Simulation summary

CaLa₂Al₂ (#65) was studied in PET-MAD-S 1.6 (machine-learned potential), where its bulk modulus B0 equals 29 GPa. SbSeCl (#12) (biaxially strained by +1% in the (100) plane) was studied in TASK, where its calculated E_gap equals 1.63 eV. C11b Cr2Al (I4/mmm) was studied in MS2, where its mean atomic volume equals 12.2 Å³/atom. Sc2Au2CuZnAl2 (P-4m2) was studied in PBEsol, where its formation enthalpy equals -0.59 eV per atom. Within r²SCAN, ZrMoSi₂ (#25) is found to have a calculated E_gap of 0.00 eV. Within SevenNet-l3i5 (machine-learned potential), ZrPd2O6 (P-31m) is found to have a c44 of 97.22 GPa, a Poisson's ratio (Voigt–Reuss–Hill average) of 0.324, a polycrystalline P-wave velocity of 6.796 km s⁻¹, a transverse elastic wave velocity in the polycrystal of 3.466 km s⁻¹ and an elastic Debye temperature θD of 507.0 K. Within optB88-vdW, NbPSe (#71) is found to have a mean atomic volume of 18.0 Å³/atom. Experimentally, NbPSe (Immm) has a volume of 17.15 Å³/atom (diffraction). Cd₃HgSe₂Te₂ (#156) was studied in HSE06, where its mean atomic volume equals 32.2 Å³/atom. Within PBEsol, Pd₂Si₃ (#194) is found to have a mean atomic volume of 15.6 Å³/atom. Within r²SCAN, Ta2WB6 (R-3m) is found to have a ρ of 12.49 g/cc, a mean nearest-neighbor separation of 1.955 Å, a lattice parameter a of 5.291 Å, a c-axis length of 10.05 Å, a mean Ta–neighbor distance (12 nearest neighbors) of 2.436 Å and a mean W–neighbor distance (12 nearest neighbors) of 2.426 Å. Within r²SCAN+D3(BJ), MgAl₂Se₄ (#111) (remark: without LO-TO splitting) is found to have a highest-frequency Γ mode without LO–TO splitting of 424 cm⁻¹. PdPtAuCu₂ (#8) (pressure: 2.5 GPa) was studied in r²SCAN, where its lowest optical phonon frequency at Γ (imaginary shown as negative) equals 97.29 cm⁻¹. tetragonal diplatinum silicide was studied in rev-vdW-DF2 (remark: without LO-TO splitting), where its highest-frequency Γ mode without LO–TO splitting equals 334 cm⁻¹. Within PBEsol, Sr₂Ag₈ZnHg (#187) is found to have a lowest optical phonon frequency at Γ (imaginary shown as negative) of 43.97 cm⁻¹. Al₂PSb (#26) (-1.2% uniaxial deformation along [001]) was studied in r²SCAN+D3(BJ)-ATM, where its strain energy per atom equals 1.538 meV per atom and its uniaxial stress σ (positive in tension) equals -1.685 GPa. ZrTaSeTe₃ (#156) ((0001) plane strained biaxially by +1%, remaining dimensions unchanged) was studied in HISS+SOC, where its calculated E_gap equals 0.00 eV.